Crystal, Space group, Case, Functional, Remark, Result, expt.
BiCuOTe, P4/nmm, -, TPSS, -, "near-Fermi-level density of states (DOS, window half-width ≈ 0.4 eV) 0.132 states/eV per atom", -
AlAgPtCo (110) surface, F-43m, film thickness 6.4 Å, r2SCAN, doubtful, "near-Fermi-level density of states (DOS, window half-width ≈ 0.2 eV) 0.464 states/eV per atom; largest single-site spin moment (m_max) 1.816 Bohr magnetons", -
Ga2CoRu (110) surface, P4/mmm, film thickness 6.2 Å, MACE-MPA-0 (machine-learned potential), -, surface energy γ 1.54 J/m^2, -
rutile VO2, P42/mnm, "(100) surface, 11.5 Å film", PBE, -, surface energy γ 0.45 J/m^2, -
AlBN2 (11-20) surface, P3m1, film thickness 5.7 Å, PBE, -, electron affinity χ 2.89 eV, -
Ti2GeSi3 (100) surface, C2, film thickness 6.3 Å, SevenNet-0 (machine-learned potential), -, surface energy γ 1.30 J/m^2, -
Co2GeSi, P21, "neutral Co vacancy (next to 6 Co, 3 Ge and 4 Si), 32-atom cell", PBEsol, -, mean outward displacement of first-shell atoms from the defect site -0.040 Å; greatest distance moved by any host atom 0.113 Å, -
wurtzite cadmium selenide (10-10) surface, -, film thickness 3.8 Å, r2SCAN, doubtful: it includes the strain energy of another functional's geometry, surface energy γ 0.29 J/m^2, -
CrSi2, I4/mmm, -, PBE, -, lattice constant a 3.081 Å; unit-cell edge length c 7.528 Å, -
bridgmanite (MgSiO3), Pnma, -, PET-OMat-S (machine-learned potential), -, volume 8.4 A^3/atom, volume = 8.12 Å³/atom (diffraction)
SnCuO2, P4mm, "copper-site lithium (LiCu), 1 of 8 replaced", PBE+D3(BJ), -, "lattice constant a 3.877 Å; unit-cell edge length c 3.919 Å; doped-site bond distance d_avg, averaged over the 4 nearest neighbours 2.034 Å; change in average atomic volume -2.118 %", -
LaSc3, Pm-3m, -, LDA, -, "near-Fermi-level density of states (DOS, window half-width ≈ 0.4 eV) 1.607 states/eV per atom; G_VRH 14.32 GPa; Hill Young's modulus E_H 39.14 GPa; mixing energy relative to La and Sc in the Fm-3m structure 59.26 meV/atom; Hill-averaged Poisson ratio 0.367", -
RuZrSr2O6, I4/m, -, r2SCAN, -, "near-Fermi-level density of states (DOS, window half-width ≈ 0.4 eV) 0.232 states/eV per atom; spin polarization near E_F -99.28 %; largest single-site spin moment (m_max) 1.128 Bohr magnetons", -
Hf2CS, R-3m, "neutral H interstitial, 28-atom cell", PBE, -, greatest distance moved by any host atom 0.269 Å, -
PtMg2O4, Imma, -, PBE, -, theoretical width of the largest electronic gap close to E_F 1.122 eV; theoretical HOMO-LUMO gap 1.122 eV, -
rhombohedral germanium monotelluride, -, -, HSE06, -, theoretical band-gap energy 0.63 eV, "optical gap = 0.8 eV (crystalline, approximate absorption edge, probably Burstein-shifted above the true gap)"